DFT results

[r²SCAN] Pb₅C₃Ge₂ [P3m1, trigonal], at 4.5 GPa: density of states N(E) averaged over approximately EF ± 0.2 eV = 0.216 states/eV per atom
[r²SCAN] zinc sulfide (ZnS) [P3m1, trigonal], +1.6% uniaxial strain along [1-100]: strain energy = 1.506 meV per atom, uniaxial stress (tension positive) = 1.610 GPa
[MS2] TaS2, sheet, +0.75% biaxial strain in its plane: density of states N(E) averaged over approximately EF ± 0.2 eV = 0.758 states/eV per atom, strain energy = 1.786 meV per atom, average in-plane stress σ2D (+ tensile, − compressive) = 1.219 N/m
[r²SCAN] AgCu₂Sn [Pm, monoclinic], +2.4% uniaxial strain along [001] (remark: doubtful): strain energy = 1.259 meV per atom
[SevenNet-l3i5 (machine-learned potential)] TiTaCSi [R3m, rhombohedral]: lowest Γ-point phonon frequency excluding acoustic modes (imaginary reported as negative) = 158.7 cm⁻¹
[r²SCAN] Pt₂Ga [P6̄2m, hexagonal]: density of states N(E) averaged over approximately EF ± 0.2 eV = 0.452 states/eV per atom
[MACE-MPA-0 (machine-learned potential)] Ni₃Pd₃Sn₂ [Pmm2, orthorhombic] (remark: without LO-TO splitting): highest Γ-point phonon frequency = 210 cm⁻¹
[GGA-PBE] rock-salt InN [Fm-3m]: density of states N(E) averaged over approximately EF ± 0.2 eV = 0.016 states/eV per atom, shear modulus (VRH average) = 93.13 GPa, Young's modulus (Voigt–Reuss–Hill average) = 233.9 GPa, elastic tensor component C11 = 249.9 GPa, elastic tensor component C12 = 114.7 GPa, elastic tensor component C44 = 115.4 GPa
[LDA] CdGeBr₆, two-dimensional structure: electron affinity = 5.54 eV
[SCAN] NbW [Cmmm, orthorhombic]: density of states N(E) averaged over approximately EF ± 0.2 eV = 0.607 states/eV per atom
[optB88-vdW] ordered SnS₀.₂₅Se₀.₅Te₀.₂₅ [Pmm2, orthorhombic], +1% biaxial strain in the (001) plane: calculated band-gap energy = 0.00 eV
[revPBE] Fe₃MnPt₃Ni₅ [Pmmm, orthorhombic]: density of states N(E) averaged over approximately EF ± 0.4 eV = 0.906 states/eV per atom, spin polarization P close to the Fermi level = -47.54 %, maximum local spin moment = 3.388 μB
[GGA-PBEsol] AgPbAs [P42/mmc]: lowest Γ-point phonon frequency excluding acoustic modes (imaginary reported as negative) = -65.15 cm⁻¹
[PET-OMat-S (machine-learned potential)] NbAlC₂ [P3m1, trigonal] (remark: doubtful): shear modulus (VRH average) = 88.38 GPa, Young's modulus (Voigt–Reuss–Hill average) = 230.4 GPa, elastic tensor component C11 = 313.6 GPa, elastic tensor component C12 = 195.7 GPa, elastic tensor component C13 = 96.12 GPa, elastic tensor component C33 = 358.0 GPa
[GGA-PBE] Fe₂Co₃Ni [Cm, monoclinic], +0.75% biaxial strain in the (100) plane: V/N = 11.4 A^3/atom
[rev-vdW-DF2] SnGe₇Si₄ [P3m1, trigonal] (remark: doubtful: it includes the strain energy of another functional's geometry): ΔHf = 0.09 eV/atom
[rev-vdW-DF2] BiSbTe₃ [R3m, rhombohedral], -0.75% biaxial strain in the (0001) plane (remark: doubtful: the gap is so narrow that the bands may be crossed or inverted): calculated Eg^dir = 0.110 eV
[RPBE] WAlN₂ [Pmm2, orthorhombic]: density of states N(E) averaged over approximately EF ± 0.2 eV = 0.241 states/eV per atom, Fermi velocity averaged over the Fermi surface = 5.233 10⁵ m/s
[vdW-DF-C09] gallium monochloride (GaCl) [R3̄m, rhombohedral]: V/N = 24.5 A^3/atom
[r²SCAN] Rb₂MnTe₂ [Ibam, orthorhombic]: maximum local spin moment = 4.377 μB
[TPSS] Li2TaNbO6 [R-3], +0.8% biaxial strain in the (0001) plane: hole effective mass (harmonic mean over directions) = 1.717 m_e
[MACE-MPA-0 (machine-learned potential)] Fe₇Co [Immm, orthorhombic], +0.5% biaxial strain in the (001) plane: strain energy = 0.749 meV per atom, mean in-plane stress (negative in compression) = 2.018 GPa
[rigid-ion Morse (force field)] ordered Mg₀.₅Zn₀.₅O [R3̄m, rhombohedral], -0.75% biaxial strain in the (0001) plane: lowest Γ-point phonon frequency excluding acoustic modes (imaginary reported as negative) = 201.6 cm⁻¹
[GGA-PBEsol] In₂Ga₄Se₃S₃, two-dimensional structure, +6% uniaxial strain along a shortest lattice vector (remark: doubtful): valence band maximum below the vacuum level = 5.91 eV
[PET-OMat-S (machine-learned potential)] TiCoCuAl [P4mm, tetragonal]: ΔHf = -0.37 eV/atom
[SevenNet-0 (machine-learned potential)] Pb2NbTiO6 [P4/mmm] (remark: without LO-TO splitting): highest Γ-point phonon frequency = 463 cm⁻¹
[PET-OMat-S (machine-learned potential)] In8As5Sb3 [Pm], +3% biaxial strain in the (100) plane: V/N = 33.5 A^3/atom
[GGA-PBE] InGaSe₃ [R3c, rhombohedral], on the lattice of InGaS3: ⟨dNN⟩ = 2.462 angstrom, mean Se-site bond distance (CN = 4) = 2.589 angstrom
[GGA-PBEsol] GdPt₃ [Pm3̄m, cubic]: net spin moment = 1.76 μB per atom
[GGA-PBEsol] B2 MgAu [Pm-3m]: V/N = 17.3 A^3/atom; vs expt.: volume 17.31 Å³/atom (diffraction)
[GGA-PBE] Zr₂Ti₂VN₅ [R3̄m, rhombohedral], +1.6% biaxial strain in the (0001) plane, other dimensions held: density of states N(E) averaged over approximately EF ± 0.2 eV = 0.526 states/eV per atom, strain energy = 10.30 meV per atom, mean in-plane stress (negative in compression) = 8.940 GPa
[r²SCAN] SrMn4InO7 [Cmc21]: net spin moment = 0.04 μB per atom